1. La2(SeO3)3 (space group P-1): DFT (r2SCAN) atomic volume 15.4 Å³/atom; vs lab value: La2(SeO3)3 (Pnma): volume 15.13 Å³/atom (300 K, diffraction)
2. Co2Ti10CN4I3 (space group P-4m2, No. 115): DFT (r2SCAN) atomic volume 17.8 Å³/atom
3. half-Heusler HfIrSb: r2SCAN+rVV10 atomic volume 20.6 Å³/atom
4. tricalcium aluminate (space group I4/mmm, No. 139): r2SCAN+rVV10 atomic volume 11.4 Å³/atom; vs lab value: Ca3Al2O6 (Pm-3m): volume 13.43 Å³/atom (diffraction)
5. MoBO3 (space group R-3c, No. 167): DFT (r2SCAN) atomic volume 10.0 Å³/atom
6. PtGe4 (space group Ccce): DFT (r2SCAN) atomic volume 17.8 Å³/atom
7. AgGaSnSiP4 (space group I-4): DFT (r2SCAN) atomic volume 21.4 Å³/atom
8. ZrWRe2N6 (space group Ama2, No. 40): DFT (r2SCAN) atomic volume 11.5 Å³/atom